| compound | symmetry | case | method | computed Eg (direct) [eV] | measured |
|---|---|---|---|---|---|
| Zn3MgS4 | No. 6 | -2.4% [010] uniaxial strain | PBE+D4 | 2.370 | Zn0.75Mg0.25S (alloy, P63mc): band gap = 3.95 eV (film, 300 K, optical transmission) |